DFT results

| compound | symmetry | theory | result | lab value |
|---|---|---|---|---|
| Mg₄SnSiO₈ | F4̄3m, no. 216 | LDA | VRH Poisson's ratio 0.285; vL (polycrystal) 7.994 km/s; transverse acoustic velocity vT in polycrystalline form 4.383 km/s; θD from elastic constants 670.1 K | - |
| MgO | F-43m | r²SCAN+D4 | VRH Poisson's ratio 0.324; vL (polycrystal) 8.383 km/s; transverse acoustic velocity vT in polycrystalline form 4.276 km/s; θD from elastic constants 627.3 K | MgO (Fm-3m): longitudinal speed of sound = 9.771 km/s (polycrystal, 99.95% dense, 295 K, ultrasonic interferometry); MgO (periclase, Fm-3m): Debye temperature = 942 K; MgO (rock salt, Fm-3m): Poisson's ratio = 0.182 (298 K, Hill average from single-crystal constants, ultrasonic pulse), transverse speed of sound = 6.046 km/s (298 K, Hill average from single-crystal constants, ultrasonic pulse) |
| zinc-blende aluminum phosphide | - | r2SCAN | VRH Poisson's ratio 0.260; Vickers hardness predicted by an empirical model 7.870 GPa; vL (polycrystal) 8.269 km/s; transverse acoustic velocity vT in polycrystalline form 4.711 km/s; θD from elastic constants 569.7 K | Vickers hardness = 9.4 GPa (zincblende), Debye temperature = 687 K (300 K) |
| potassium tin sulfide (K₄SnS₄) | P4̄3m, no. 215 | LDA | VRH Poisson's ratio 0.329; vL (polycrystal) 3.923 km/s; transverse acoustic velocity vT in polycrystalline form 1.978 km/s; θD from elastic constants 217.4 K | - |
| spinel silicon nitride | - | LDA | VRH Poisson's ratio 0.167; Vickers hardness predicted by an empirical model 40.49 GPa; vL (polycrystal) 12.79 km/s; transverse acoustic velocity vT in polycrystalline form 8.091 km/s; θD from elastic constants 1318 K | Poisson's ratio = 0.28 (γ, 298 K), Vickers hardness = 35.31 GPa (c (cubic)), longitudinal speed of sound = 12.55 km/s (cubic spinel (gamma), ceramic, Brillouin scattering), transverse speed of sound = 7.84 km/s (cubic spinel (gamma), ceramic, Brillouin scattering); Si3N4 (phase not stated): Debye temperature = 1248 K |
| perovskite Sc₃AlN | - | r2SCAN | VRH Poisson's ratio 0.184; vL (polycrystal) 8.397 km/s; transverse acoustic velocity vT in polycrystalline form 5.226 km/s; θD from elastic constants 664.5 K | - |
| cubic SrTiO3 | Pm-3m | PBEsol+U | VRH Poisson's ratio 0.235; vL (polycrystal) 8.141 km/s; transverse acoustic velocity vT in polycrystalline form 4.790 km/s; θD from elastic constants 692.7 K | Poisson's ratio = 0.24, longitudinal speed of sound = 8.03 km/s (perovskite, isotropic aggregate), transverse speed of sound = 4.77 km/s (perovskite, isotropic aggregate value), Debye temperature = 515 K (from heat capacity below 9 K, on a single crystal) |
| half-Heusler ScNiSb | F-43m | rev-vdW-DF2 | VRH Poisson's ratio 0.240; vL (polycrystal) 5.459 km/s; transverse acoustic velocity vT in polycrystalline form 3.194 km/s; θD from elastic constants 397.0 K | - |